Computed values

crystal	symmetry	system	theory	remark	result	measured
Al₆As₄BiSb	C222, no. 21	-	DFT (PBEsol)	-	ΔHf -0.26 eV/atom	-
InGa3N2As2	Pm	-	SevenNet-l3i5 (machine-learned potential)	-	mean atomic volume 18.2 Å3/atom	-
TiSnO4	Pmn21	(100) surface, 6.2 Å film	PBEsol+U	doubtful: it includes the strain energy of another functional's geometry	surface energy γ 1.63 J m⁻²	-
CoPtSi₂	P2₁, no. 4	-	DFT (PBEsol)	-	ΔHf -0.53 eV/atom	-
SnO	Pmn2₁, no. 31	-	PBE+D3(BJ)	-	CBM effective mass 0.32 m0	-
Li2ScAg2	C2/m	(110) surface, 3.5 Å film	DFT (PBEsol)	-	mean NN distance 2.629 Å; z_max − z_min of the slab's atomic positions 3.931 Å; shortest interatomic contact 2.574 Å	-
aurostibite (AuSb₂)	-	neutral Sb vacancy, 24-atom supercell	DFT (PBE)	-	density of states N(E) averaged over approximately EF ± 0.4 eV 0.483 states/eV per atom	-
Ni3Zn3Ge2	Pmm2	Si substituting for Ge (site 1 of 2), 25% Si	DFT (LDA)	-	density of states N(E) averaged over approximately EF ± 0.4 eV 0.409 states/eV per atom	-
ordered W₀.₅Mo₀.₅Te₂	Cm, no. 8	2D slab, N = 2 layers	PBE+D3(BJ)	-	mean NN distance 2.714 Å; geometric thickness (center to center of the outermost atoms) 10.51 Å; average spacing between neighboring layers 6.870 Å	-
TiNbGa₂	Pmmm, no. 47	-	DFT (LDA)	-	density of states N(E) averaged over approximately EF ± 0.2 eV 0.505 states/eV per atom; average electron speed at the Fermi level 4.687 10⁵ m/s	-
rutile MoO₂	P4₂/mnm, no. 136	(100)-oriented surface, film 9.3 angstroms in thickness	DFT (PBE)	-	maximum site-projected spin moment 1.791 μ_B	-
L10 FePt	P4/mmm	-	MEAM (force field)	-	mean atomic volume 13.3 Å3/atom	volume 13.70 Å³/atom (diffraction)
β-Co	-	(111)-oriented surface, film 10.0 angstroms in thickness	DFT (PBEsol)	-	surface energy γ 2.51 J m⁻²	Co (Fm-3m): mean surface energy 2.282 J/m² (high temperature, near melting point)
WGeSi	C2/m, no. 12	In-for-Ge substitution, 1 out of 12	DFT (PBEsol)	-	substitution energy 1.31 eV	-
alpha-Si3N4	P31c	S substituting for N (site 4 of 4), 1 in 16	PET-OMat-S (machine-learned potential)	-	substitution energy 3.11 eV	-
Hf3TiSe8	-	Br substituting for Se (site 1 of 4) in a sheet, 1 in 24	DFT (PBEsol)	-	lattice parameter along the a axis 3.659 Å; lattice parameter b 12.67 Å; geometric thickness (center to center of the outermost atoms) 3.239 Å; ⟨dNN⟩ (dopant site, 3-fold coordination) 2.765 Å; relative variation of the area per atom 0.193 %	-